Compound; Space group; Case; Functional; Remark; Cell volume per atom [Å^3/atom]; expt.
YLu2F9; P-3m1, no. 164; +3% uniaxial strain parallel to [11-20]; DFT (PBEsol); doubtful; 14.2; -
Zn2SeTe; R3m, no. 160; -; DFT (PBEsol); -; 25.1; -
Cd2HgZn3Te6; P3m1, no. 156; P3m1-type order, 20% pairs of dissimilar atoms; Stillinger-Weber (force field); -; 31.0; -
TlPbI3; Pm-3m; at 2 GPa; DFT (PBE); -; 46.0; TlPbI3 (Cmcm) at ambient pressure: volume = 40.81 Å³/atom (diffraction)
Au5Sn; R32, no. 155; +1.5% isotropic strain within the (0001) plane; DFT (PBEsol); doubtful: the k-mesh, or the interpolation on it, may be too coarse; 18.3; unstrained Au5Sn (R32): volume = 17.88 Å³/atom (diffraction)
beta-SnF2; P212121; -; DFT (PBE); -; 19.4; volume = 18.11 Å³/atom (diffraction)
cubic CrN; -; -; SCAN; "not the ground state; doubtful"; 9.2; volume = 8.92 Å³/atom (diffraction)
Mg2GeSiO6; Cc; +1.2% biaxial strain in the (010) plane; rigid-ion Morse (force field); -; 11.8; -
Sn4PtS2Se8; P-3m1, no. 164; external pressure of 6 GPa; PET-MAD-S 1.6+D3(BJ) (machine-learned potential); -; 21.7; -
hexagonal diamond Si; -; -; r2SCAN meta-GGA; -; 20.2; Si (Fd-3m): volume = 20.02 Å³/atom (298 K, diffraction)
TiTaRuCo; P4mm, no. 99; +1% isotropic strain within the (110) plane; MACE-MPA-0 (machine-learned potential); -; 14.6; -
Bi2Se; P-3m1, no. 164; -0.5% isotropic strain within the (0001) plane; GFN1-xTB (tight binding); doubtful: it relaxed to a cell whose proportions differ from the given one's by over 8%; 28.4; -
Pt4GeSi3; Pm; -1% uniaxial strain along [010]; DFT (PBE); -; 15.7; -
Zn3S4; Fd-3m, no. 227; -; DFT (PBE); -; 19.0; -
Zr2Ni; I4/mcm, no. 140; external pressure of 6 GPa; PET-OMAD-S (machine-learned potential); -; 16.8; Zr2Ni (I4/mcm) at ambient pressure: volume = 18.47 Å³/atom (diffraction)
WO3; Pm-3m, no. 221; +0.75% isotropic strain within the (001) plane; DFT (PBEsol); -; 13.9; unstrained WO3 (P21/c): volume = 13.24 Å³/atom (diffraction)
MnNiGaO4; Imma; -; PBE+U; -; 10.9; -
L21 CrFe2Al; -; -; WC; -; 11.1; -
Pb2SeTe; Pm; -; r2SCAN meta-GGA; -; 32.3; -
MgZnO2; R-3m, no. 166; -1% uniaxial strain parallel to [0001]; rigid-ion Morse (force field); -; 9.2; -
K6TaNbO16; C2, no. 5; -1% isotropic strain within the (001) plane; DFT (PBE); -; 15.9; -
Be3CdO4; Pm, no. 6; +3% isotropic strain within the (001) plane; CHGNet 0.3.0 (machine-learned potential); -; 10.1; -
α-quartz SiO2; P3221, no. 154; -; Tersoff (force field); -; 13.7; volume = 12.58 Å³/atom (diffraction)
GaAlNSb; Pmm2, no. 25; -; DFT (PBE); -; 19.0; -
fcc Ti; -; -; DFT (PBE); -; 17.3; Ti (P63/mmc): volume = 17.66 Å³/atom (diffraction)
In3GaN4; Pm; -; DFT-LDA; -; 14.2; -
TiSi2O6; C2, no. 5; -; rigid-ion Morse (force field); -; 14.4; -
Ta3NbO10; Pmm2, no. 25; +4.5% uniaxial strain parallel to [001]; r2SCAN meta-GGA; -; 12.7; -
Ni2GeSi; P21/m, no. 11; -; PET-MAD-S 1.6 (machine-learned potential); -; 12.6; -
NbTaN2; Pmm2, no. 25; -; DFT (PBEsol); -; 10.7; -
CaAl2HfO6; Imm2, no. 44; -; SevenNet-l3i5 (machine-learned potential); -; 10.1; -
Ga4PAs3; P-4m2, no. 115; -; r2SCAN meta-GGA; -; 22.3; -